TaMo₂TiSi₄ (Pmm2, No. 25), -3% [010] uniaxial strain / MS1 / electronic density of states near the Fermi level (within about 0.2 eV): 0.473 states/eV per atom / strain energy per atom: 11.24 meV per atom / uniaxial normal stress (compression negative): -6.989 GPa
KH2N (P21/m) / r²SCAN (remark: without LO-TO splitting) / highest optical phonon frequency at Γ: 3440 cm-1; vs experimental value: highest zone-centre phonon 3253 cm⁻¹ (powder, 295 K, ATR FT-IR)
MoTa₄Ti (P1̄, No. 2) / r²SCAN / electronic density of states near the Fermi level (within about 0.4 eV): 1.185 states/eV per atom
Sc2HfGaC (P4/mmm) / PET-OMAD-S (machine-learned potential) / lowest zone-center optical phonon frequency (negative if imaginary): 114.8 cm-1